Computed values

Zn2GeSiN4 (I-4) / HSE / computed smallest direct gap 4.012 eV
Ti5NbAl2C4 (P3m1) / r²SCAN / lattice constant a 3.081 Å / lattice constant c 18.66 Å / density 4.700 g/cm³ / mean distance to the nearest neighbour 2.241 Å
ordered ZnSe0.5Te0.5 (P3m1) / r2SCAN+rVV10+SOC / computed band gap 0.81 eV [measured: ZnSe0.5Te0.5 (alloy, F-43m): band gap 2.12 eV]
CrFe2ScN (P4/mmm) / HSE (remark: doubtful) / formation energy -0.13 eV/atom
HgPdTl2Cl6 (C2/m), +3% shear strain between [001] and [010] / HSE / computed smallest direct gap 2.933 eV
V2TiCaO8 (I-4m2), on the lattice of CaZrV2O8 / DD-r2SCANH+SOC / computed smallest direct gap 3.360 eV
ordered Cd0.5Hg0.5Se0.75S0.25 (C2) / MACE-MPA-0+D3(BJ) (machine-learned potential) / formation energy -0.40 eV/atom
ordered TiSi0.25Ge0.75 (Cm), on the lattice of Sn4SiGe3 / AM05 / magnetic moment 0.18 μB/atom
wurtzite cadmium(II) selenide, -0.5% biaxial strain in the (0001) plane / PET-OMat-S (machine-learned potential) / volume 29.7 Å³/atom [measured: unstrained CdSe (P63mc): volume 28.05 Å³/atom (diffraction)]
Cd2BN2Cl (C2/c) / GGA-PBEsol (remark: without LO-TO splitting) / highest zone-center phonon 1691 cm-1
V2ZrS3Se3 (P3m1) / HSE06+D3(BJ) / magnetic moment 0.23 μB/atom
Zr4YO9 (P1), at 2.5 GPa / r²SCAN / longest distance from O to its first shell of neighbours 2.711 Å / change in volume -1.233 %